Crystal  Space group  System  Functional  Remark  Result  observed
UCo2Si2  Fmmm  -  HSE06  doubtful: the run may have ended in a false, metastable or unconverged electronic or spin state  density of states within about 0.4 eV of the Fermi level 0.356 states/eV per atom; largest spin moment on one atom 1.961 μB  -
CH6F6N3As  No. 166  at 1.5 GPa  r2SCAN+rVV10  -  calculated band gap 3.8 eV  -
Hf3PdCoAuAl3  No. 174  -  r²SCAN  -  density 10.71 g/cm³; mean distance to the nearest neighbour 2.622 Å; lattice constant a 7.140 Å; lattice constant c 3.437 Å; mean distance from the Au site to its 6 nearest neighbours 2.593 Å  -
SnSe  I4/mmm  on the lattice of PbSe  r2SCAN+rVV10  -  median energy of the optical transitions 2.447 eV  -
ordered Zr0.75Hf0.25Sb0.5As0.5  No. 187  -  SevenNet-0 (machine-learned potential)  -  lowest optical phonon at the zone centre (negative if imaginary) 30.88 cm⁻¹  -
InAl5P6  No. 21  -  PET-MAD-S 1.6+D3(BJ) (machine-learned potential)  -  volume 21 Å³/atom  -
Al3P2As  No. 156  at 2 GPa  LDA  -  volume 20 Å³/atom  -
Hf8Si  No. 139  -  r2SCAN+SOC  -  formation energy -0.1 eV/atom  -
NaIn2GaI4  No. 10  -  GAM  doubtful  mean electron effective mass 0.35 m_e  -
C26H12Br4GaS14  No. 11  -  HSE06+D3(BJ)  -  volume 16 Å³/atom  volume 16.26 Å³/atom (298 K, diffraction)
Ni5Al6  No. 71  -  HSE06  -  calculated band gap 0.0 eV  -
Ba4Sn2Bi5  No. 10  -  HSE06  -  density of states within about 0.4 eV of the Fermi level 0.396 states/eV per atom  -
AuCu4In  No. 65  -  r²SCAN  -  bulk modulus 140 GPa  -
Nb3TiC2Ge2  No. 156  -  PET-MAD-S 1.6 (machine-learned potential)  -  volume 14 Å³/atom  -
Ti4N3  I4/mmm  at 7.5 GPa  r²SCAN  -  reflectance at 589 nm 56.37 %; refractive index at 589 nm 2.517; extinction coefficient at 589 nm 3.272; refractive index at 193 nm 2.042; extinction coefficient at 193 nm 1.711  -
Ca2LiGa3Al4  No. 115  -  PBEsol  -  formation energy -0.3 eV/atom  -
Ag4CuAl5  No. 123  -  MACE-MPA-0 (machine-learned potential)  without LO-TO splitting  highest zone-center phonon frequency 228 cm-1  -
C12H12N2Te2  No. 2  +3% [001] uniaxial strain, lateral dimensions fixed  HSE06+D3(BJ)  -  calculated smallest direct gap 2.154 eV; hole mass (harmonic mean over directions) 1.389 m_e  -
Pb3HgTe4  P4/mmm  -  PET-MAD-S 1.6 (machine-learned potential)  -  shear modulus (Hill average) 19.01 GPa; Young's modulus (Hill average) 49.10 GPa; elastic constant C11 65.59 GPa; elastic constant C12 39.55 GPa; elastic constant C13 16.58 GPa; elastic constant C33 77.25 GPa  -
As4Se2S3  No. 15  -  rev-vdW-DF2  without LO-TO splitting  highest zone-center phonon frequency 349 cm-1  -
ordered Sn0.5Si6.5C  No. 111  -  PBEsol  -  elastic constant C33 161.0 GPa; elastic constant C44 71.47 GPa; Poisson's ratio (Hill average) 0.254; Vickers hardness (empirical estimate) 9.166 GPa; longitudinal speed of sound in a polycrystal 7.896 km/s; transverse speed of sound in a polycrystal 4.533 km/s  -
Y2Pt4ZnGa3  No. 115  -2.4% uniaxial strain parallel to [110]  PBEsol  -  volume 18 Å³/atom  -
HfTa2Zn3  No. 123  -  HSE06  -  lowest optical phonon at the zone centre (negative if imaginary) 86.14 cm⁻¹  -
Ga3Te2Se2  No. 12  -  PBEsol  without LO-TO splitting  highest zone-center phonon frequency 196 cm-1  -
TaMo3Se6Te2  No. 8  -  r2SCAN+D3(BJ)  -  formation energy -0.7 eV/atom  -
ordered Sr0.5Ca0.5Y2O4  No. 216  -  r²SCAN  -  calculated smallest direct gap 4.772 eV  -
LiSnH  No. 11  -  PET-OMat-S (machine-learned potential)  -  shear modulus (Hill average) 12.82 GPa; Young's modulus (Hill average) 31.71 GPa; Poisson's ratio (Hill average) 0.237; longitudinal speed of sound in a polycrystal 3.006 km/s; transverse speed of sound in a polycrystal 1.765 km/s; elastic Debye temperature 226.4 K  -
Zr6P3Se4S2  No. 12  -  BEEF-vdW  -  formation energy -1.4 eV/atom  -
stannite copper zinc germanium sulfide  No. 121  +3% uniaxial strain parallel to [001]  vdW-DF-C09  -  calculated smallest direct gap 0.354 eV  unstrained Cu2ZnGeS4 (stannite, I-42m): band gap 2.25 eV (300 K, direct)
MoCo3Si4  No. 146  -  PBEsol  -  density of states within about 0.2 eV of the Fermi level 0.750 states/eV per atom  -
indium bismuthide  No. 187  +2% uniaxial strain parallel to [0001]  rev-vdW-DF2  -  mean Fermi velocity 9.177 10⁵ m/s  -
ZrTaPt8  No. 65  -  HSE06  -  calculated band gap 0.0 eV  -